First-principles data

cubic LiZnN in F4̄3m, #216
functional: GW (G0W0@PBEsol)
calculated bandgap: 1.5 eV
experiment: band gap = 1.98 eV (photoacoustic spectroscopy)

trigonal SrCd₂As₂ in P3̄m1, #164
functional: HSE06@PBE
calculated bandgap: 0.9 eV